Q: What does r2SCAN-L give for Mg6Zn2N in Fm-3m?
A: The calculated band gap is 0.0 eV.

Q: What does r²SCAN give for YV2Ga2 in I4/mmm (under 15 GPa)?
A: The density of states within about 0.2 eV of the Fermi level is 0.832 states/eV per atom.

Task: estimate the HSE result for Ca2IrRhN2 in Pmmm (on the lattice of Sr2IrRhN2).
Answer: lowest optical phonon at the zone centre (negative if imaginary) 55.51 cm⁻¹

Task: estimate the r²SCAN result for In2GaBP4 in Pmm2.
Answer: density 4.424 g/cm³, mean distance to the nearest neighbour 2.236 Å, lattice constant a 3.805 Å, lattice constant b 7.634 Å, lattice constant c 5.609 Å and mean distance from P to its nearest neighbour 2.137 Å

Q: What does r²SCAN give for Hg3ZnSe4 in R3m (+2% biaxial strain parallel to (11-20))?
A: The strain normal to the (11-20) plane is -1.977 %.

Task: estimate the r²SCAN result for AuAgS4 in P2/c.
Answer: volume 21 Å³ per atom

Task: estimate the MACE-MPA-0 (machine-learned potential) result for La6MoO12 in R-3.
Answer: shear modulus (Hill average) 47.23 GPa, Young's modulus (Hill average) 125.0 GPa, elastic constant C11 177.6 GPa, elastic constant C12 94.58 GPa, elastic constant C13 80.59 GPa and elastic constant C33 190.1 GPa

Q: What does GGA-PBEsol give for Zr4In2BC in P-3m1?
A: The bulk modulus is 115 GPa.

Task: estimate the PET-OMAD-S (machine-learned potential) result for GaIn2Sb3 in P3m1 (remark: without LO-TO splitting).
Answer: highest zone-center phonon 201 cm⁻¹

Measurements on LaNbO4 (monoclinic, C2/c) find a density of 5.906 g/cm³ (powder, X-ray density, XRD unit cell).
Task: estimate the r²SCAN result for LaNbO4 in I41/a.
Answer: density 5.782 g/cm³, mean distance to the nearest neighbour 1.974 Å, lattice constant a 5.406 Å, lattice constant c 11.62 Å and mean distance from the Nb site to its 4 nearest neighbours 1.867 Å

Q: What does DFT-LDA give for L12 Pt3Ag in Pm-3m (+1.6% uniaxial strain along [001], other dimensions held) (remark: without LO-TO splitting)?
A: The highest zone-center phonon is 208 cm⁻¹.

Q: What does BEEF-vdW give for CoPtSi4 in P4/mmm (under 9 GPa)?
A: The density of states within about 0.2 eV of the Fermi level is 0.208 states/eV per atom.

Task: estimate the PET-OMat-S (machine-learned potential) result for Ag2InBSe4 in I-4 (remark: without LO-TO splitting).
Answer: highest zone-center phonon 514 cm⁻¹

Q: What does r2SCAN+rVV10 give for L10 AgPd (superlattice with 1/1 periodicity)?
A: The volume is 16 Å³ per atom.

Measurements on unstrained W (Im-3m) find a volume of 15.85 Å³/atom (298 K, diffraction).
Q: What does optB86b-vdW give for α-W (under uniaxial strain of -0.5% in the [111] direction)?
A: The volume is 16 Å³ per atom.

Q: What does HSE give for Ag2Cu2InSn in I4mm?
A: The formation energy is 0.0 eV per atom.